Simulation summary

## beta-SiC
revPBE results
calculated electronic band gap: 1.36 eV
experimental value: band gap 2.2 eV (3C, 298 K)

## half-Heusler NiTiSi, under 15 GPa pressure
DFT-PBEsol results
calculated lowest direct band-gap energy E_dir: 1.240 eV

## zinc blende InP (space group F-43m, No. 216), under 3 GPa pressure
DFT-PBEsol results
Voigt–Reuss–Hill shear modulus: 31.94 GPa
isotropic Young's modulus in the Voigt–Reuss–Hill (VRH) scheme: 84.64 GPa
c11: 107.2 GPa
c12: 67.18 GPa
c44: 43.70 GPa
experimental value: InP (F-43m) at ambient pressure: shear modulus 33 GPa, Young's modulus 95 GPa (polycrystal), C11 102.2 GPa (single crystal, 298 K), C44 46 GPa; InP (zincblende, F-43m) at ambient pressure: C12 58 GPa

## FeMg2F6 (space group Fm-3m, No. 225)
DFT-r2SCAN results
ΔHf: -2.47 eV/atom

## Sn2NiPd (space group P-3m1, No. 164)
DFT-r2SCAN results
electronic density of states near the Fermi level (within about 0.2 eV): 0.472 states/eV per atom
average band velocity magnitude at EF: 7.752 10⁵ m/s
Voigt–Reuss–Hill shear modulus: 43.20 GPa
isotropic Young's modulus in the Voigt–Reuss–Hill (VRH) scheme: 115.8 GPa
c11: 158.2 GPa
c12: 107.6 GPa

## NiAs-type VP (space group P6_3/mmc, No. 194)
DFT-PBEsol results
remark: doubtful
average band velocity magnitude at EF: 2.422 10⁵ m/s

## SnAl2C2 (space group P-3m1)
SevenNet-l3i5 (machine-learned potential) results
ΔHf: 0.38 eV/atom

## Ru3Ir (space group P-6m2)
DFT-PBEsol results
resistivity ρ at 300 K: 7.4 micro-ohm cm

## C (space group Fd-3m, No. 227), under 20 GPa pressure
DFT (LDA) results
calculated electronic band gap: 4.30 eV
experimental value: C (diamond, Fd-3m) at ambient pressure: band gap 5.48 eV (298 K)

## rhombohedral Sb (space group R-3m, No. 166), -2% (0001) biaxial strain
vdW-DF-cx results
remark: doubtful: the k-mesh, or the interpolation on it, may be too coarse
electronic density of states near the Fermi level (within about 0.2 eV): 0.124 states/eV per atom

## hexagonal Li3P, +0.5% (11-20) biaxial strain
WC results
hole eff. mass (directional harmonic avg.): 0.644 m_e

## beta-cristobalite SiO2 (space group I-42d, No. 122), +2% uniaxial strain parallel to [001]
DFT-PBEsol results
remark: without LO-TO splitting
highest Γ-point phonon frequency: 1109 1/cm
experimental value: unstrained SiO2 (rutile (stishovite), P42/mnm): highest zone-centre phonon 967 cm⁻¹ (Raman scattering)

## LiKTe (space group P4/nmm, No. 129), under 1 GPa pressure
GW (G₀W₀@PBEsol) results
calculated lowest direct band-gap energy E_dir: 4.001 eV

## rock salt LaTe, -3% (111) biaxial strain
DFT-PBEsol results
cell parameter a: 6.369 angstrom
density ρ: 6.880 g/cm³
nearest-neighbor distance averaged over all atoms: 3.184 angstrom
shortest La nearest-neighbour distance: 3.184 angstrom
maximum first-shell bond length around lanthanum: 3.184 angstrom
perpendicular strain ε⊥ along the (111) normal: 4.753 %
experimental value: unstrained LaTe (cubic, Fm-3m): density 6.68 g/cm³ (theoretical density); unstrained LaTe (rock-salt, Fm-3m): a = 6.41 Å

## BAl2P3 (space group I-4m2, No. 119)
DFT-PBEsol results
volume per atom: 17.3 A^3/atom

## Al2AgTi (space group P4/mmm, No. 123)
DFT-r2SCAN results
volume per atom: 15.9 A^3/atom